LiBSe2 (P3m1)
functional: DFT-LDA
elastic stiffness coefficient c11: 78.94 GPa
elastic stiffness coefficient c12: 72.33 GPa
elastic stiffness coefficient c13: 20.80 GPa
elastic stiffness coefficient c33: 104.1 GPa
elastic stiffness coefficient c44: 8.53 GPa

NiAgAsCl (R3m)
functional: SevenNet-0 (machine-learned potential)
remark: doubtful: it relaxed to a cell whose proportions differ from the given one's by over 8%
elastic stiffness coefficient c11: 88.61 GPa
elastic stiffness coefficient c12: 93.07 GPa
elastic stiffness coefficient c13: 41.24 GPa
elastic stiffness coefficient c33: 114.6 GPa
elastic stiffness coefficient c44: -12.90 GPa

MgAlSi (P4/nmm), on the lattice of NaAlSi
functional: SevenNet-l3i5 (machine-learned potential)
elastic stiffness coefficient c11: 37.08 GPa
elastic stiffness coefficient c12: 19.22 GPa
elastic stiffness coefficient c13: 30.08 GPa
elastic stiffness coefficient c33: 49.67 GPa
elastic stiffness coefficient c44: -1.71 GPa

Pb4Ge5C (R3m)
functional: PET-MAD-S 1.6 (machine-learned potential)
elastic stiffness coefficient c11: 21.21 GPa
elastic stiffness coefficient c12: 83.43 GPa
elastic stiffness coefficient c13: 32.49 GPa
elastic stiffness coefficient c33: 85.86 GPa
elastic stiffness coefficient c44: 10.71 GPa

body-centered cubic Al, under an applied pressure of 2 GPa
functional: EAM (force field)
elastic stiffness coefficient c11: 59.85 GPa
elastic stiffness coefficient c12: 70.81 GPa
elastic stiffness coefficient c44: 28.13 GPa

SnEuO2Cl2 (P4mm)
functional: MACE-MPA-0 (machine-learned potential)
elastic stiffness coefficient c11: 118.7 GPa
elastic stiffness coefficient c12: 29.07 GPa
elastic stiffness coefficient c13: 27.43 GPa
elastic stiffness coefficient c33: 72.69 GPa
elastic stiffness coefficient c44: -53.63 GPa

Cu2Se (Pn-3m)
functional: revPBE
elastic stiffness coefficient c11: 42.92 GPa
elastic stiffness coefficient c12: 40.42 GPa
elastic stiffness coefficient c44: 0.26 GPa

SnCdO2 (P4mm)
functional: rVV10
remark: doubtful: the cell is unstable against strain in DFT
elastic stiffness coefficient c11: 41.68 GPa
elastic stiffness coefficient c12: 57.90 GPa
elastic stiffness coefficient c13: 17.84 GPa
elastic stiffness coefficient c33: 27.93 GPa
elastic stiffness coefficient c44: -13.89 GPa

TiPd (Pm-3m), with the lattice vectors of CoTi
functional: EAM (force field)
elastic stiffness coefficient c11: 276.8 GPa
elastic stiffness coefficient c12: 292.8 GPa
elastic stiffness coefficient c44: 135.7 GPa

cubic Ag2O (Pn-3m)
functional: vdW-DF-C09
elastic stiffness coefficient c11: 84.80 GPa
elastic stiffness coefficient c12: 87.96 GPa
elastic stiffness coefficient c44: -5.56 GPa

ZnPbS2 (P-4m2)
functional: PET-OMat-S (machine-learned potential)
remark: doubtful: the cell is unstable against strain in DFT
elastic stiffness coefficient c11: 61.37 GPa
elastic stiffness coefficient c12: 28.29 GPa
elastic stiffness coefficient c13: 43.78 GPa
elastic stiffness coefficient c33: 75.44 GPa
elastic stiffness coefficient c44: -21.62 GPa

Zn2PbPAs (P4mm)
functional: PET-OMAD-S (machine-learned potential)
elastic stiffness coefficient c11: 88.17 GPa
elastic stiffness coefficient c12: 21.73 GPa
elastic stiffness coefficient c13: 41.07 GPa
elastic stiffness coefficient c33: 80.05 GPa
elastic stiffness coefficient c44: -10.18 GPa

ZrZn4N2As2 (P4/mmm)
functional: DFT (PBEsol)
remark: doubtful: the cell is unstable against strain in DFT
elastic stiffness coefficient c11: 133.8 GPa
elastic stiffness coefficient c12: 161.6 GPa
elastic stiffness coefficient c13: 91.59 GPa
elastic stiffness coefficient c33: 142.0 GPa
elastic stiffness coefficient c44: 49.27 GPa

Sn2Cu3Ni3 (R-3m)
functional: PET-OMat-S (machine-learned potential)
elastic stiffness coefficient c11: 218.6 GPa
elastic stiffness coefficient c12: 116.8 GPa
elastic stiffness coefficient c13: 79.41 GPa
elastic stiffness coefficient c33: 245.8 GPa
elastic stiffness coefficient c44: 22.95 GPa

MnHgSi (F-43m)
functional: SevenNet-l3i5 (machine-learned potential)
remark: not the ground state
elastic stiffness coefficient c11: 112.4 GPa
elastic stiffness coefficient c12: 129.2 GPa
elastic stiffness coefficient c44: 7.28 GPa

NbTaLi2S6 (R3)
functional: DFT (PBE)
remark: doubtful: the cell is unstable against strain in DFT
elastic stiffness coefficient c11: 81.63 GPa
elastic stiffness coefficient c12: 33.62 GPa
elastic stiffness coefficient c13: 29.96 GPa
elastic stiffness coefficient c33: 84.03 GPa
elastic stiffness coefficient c44: -6.18 GPa

LuScBi2O6 (P3m1)
functional: SevenNet-l3i5 (machine-learned potential)
elastic stiffness coefficient c11: 168.1 GPa
elastic stiffness coefficient c12: 155.6 GPa
elastic stiffness coefficient c13: 114.9 GPa
elastic stiffness coefficient c33: 152.5 GPa
elastic stiffness coefficient c44: 56.46 GPa

Cu2Au (Fm-3m)
functional: DFT (PBEsol)
remark: doubtful: the cell is unstable against strain in DFT
elastic stiffness coefficient c11: 107.5 GPa
elastic stiffness coefficient c12: 126.8 GPa
elastic stiffness coefficient c44: -12.59 GPa

CuSbS2 (R-3m)
functional: SevenNet-0 (machine-learned potential)
elastic stiffness coefficient c11: 21.29 GPa
elastic stiffness coefficient c12: 131.8 GPa
elastic stiffness coefficient c13: 57.96 GPa
elastic stiffness coefficient c33: 98.40 GPa
elastic stiffness coefficient c44: -32.00 GPa

Na2O (Pn-3m), with the lattice vectors of Ag2O
functional: DFT-LDA
elastic stiffness coefficient c11: 53.23 GPa
elastic stiffness coefficient c12: 76.52 GPa
elastic stiffness coefficient c44: 6.12 GPa

NaLiO2 (P4/mmm)
functional: DFT (PBE)
remark: doubtful: the cell is unstable against strain in DFT
elastic stiffness coefficient c11: 59.49 GPa
elastic stiffness coefficient c12: 76.97 GPa
elastic stiffness coefficient c13: 21.73 GPa
elastic stiffness coefficient c33: 117.7 GPa
elastic stiffness coefficient c44: -9.33 GPa

Cs (Im-3m)
functional: SevenNet-0 (machine-learned potential)
remark: doubtful: the result may have an error that comes from the set-up or the analysis
elastic stiffness coefficient c11: 0.00 GPa
elastic stiffness coefficient c12: 0.00 GPa
elastic stiffness coefficient c44: 0.00 GPa
experimental value: C11 2.47 GPa (bcc, single crystal, 78 K), C12 2.06 GPa (cubic, single crystal, 78 K), C44 1.5 GPa (bcc, 298 K)

Na2S (P63/mmc)
functional: DFT (PBE)
elastic stiffness coefficient c11: 48.72 GPa
elastic stiffness coefficient c12: 48.50 GPa
elastic stiffness coefficient c13: 14.37 GPa
elastic stiffness coefficient c33: 29.00 GPa
elastic stiffness coefficient c44: 17.89 GPa

K (Im-3m)
functional: PET-OMAD-S (machine-learned potential)
elastic stiffness coefficient c11: 1.22 GPa
elastic stiffness coefficient c12: 6.14 GPa
elastic stiffness coefficient c44: 3.10 GPa
experimental value: C11 3.7 GPa (300 K), C12 3.15 GPa (bcc, single crystal, 295 K, adiabatic), C44 1.88 GPa (bcc, single crystal, 295 K, adiabatic)

CuLi2As (Fm-3m)
functional: SevenNet-0 (machine-learned potential)
remark: doubtful: the cell is unstable against strain in DFT
elastic stiffness coefficient c11: 19.05 GPa
elastic stiffness coefficient c12: 57.74 GPa
elastic stiffness coefficient c44: 49.51 GPa

Ga3NAsSb (P3m1)
functional: PET-MAD-S 1.6 (machine-learned potential)
elastic stiffness coefficient c11: 71.84 GPa
elastic stiffness coefficient c12: 83.03 GPa
elastic stiffness coefficient c13: 45.32 GPa
elastic stiffness coefficient c33: 156.1 GPa
elastic stiffness coefficient c44: 32.04 GPa

PtCo (Pm-3m)
functional: DFT (PBE)
remark: doubtful: the cell is unstable against strain in DFT
elastic stiffness coefficient c11: 117.3 GPa
elastic stiffness coefficient c12: 252.7 GPa
elastic stiffness coefficient c44: 122.8 GPa

Ni4CuAl5 (P4/m)
functional: SevenNet-0 (machine-learned potential)
elastic stiffness coefficient c11: 166.8 GPa
elastic stiffness coefficient c12: 108.5 GPa
elastic stiffness coefficient c13: 151.7 GPa
elastic stiffness coefficient c33: 202.9 GPa
elastic stiffness coefficient c44: 57.45 GPa

TiGe (F-43m)
functional: r2SCAN meta-GGA
remark: doubtful: the cell is unstable against strain in DFT
elastic stiffness coefficient c11: 63.02 GPa
elastic stiffness coefficient c12: 68.33 GPa
elastic stiffness coefficient c44: -3.22 GPa

SnAl2BaO6 (P4/mmm)
functional: rigid-ion Morse (force field)
elastic stiffness coefficient c11: 207.0 GPa
elastic stiffness coefficient c12: 226.2 GPa
elastic stiffness coefficient c13: 134.1 GPa
elastic stiffness coefficient c33: 304.0 GPa
elastic stiffness coefficient c44: 89.26 GPa

Al2Ga3N4As (R3m)
functional: PET-OMAD-S (machine-learned potential)
elastic stiffness coefficient c11: 225.2 GPa
elastic stiffness coefficient c12: 119.5 GPa
elastic stiffness coefficient c13: 38.49 GPa
elastic stiffness coefficient c33: 124.2 GPa
elastic stiffness coefficient c44: -250.6 GPa

Ni2CuFe4 (R-3m)
functional: PET-OMat-S (machine-learned potential)
elastic stiffness coefficient c11: 255.7 GPa
elastic stiffness coefficient c12: 132.9 GPa
elastic stiffness coefficient c13: 73.40 GPa
elastic stiffness coefficient c33: 319.8 GPa
elastic stiffness coefficient c44: 22.38 GPa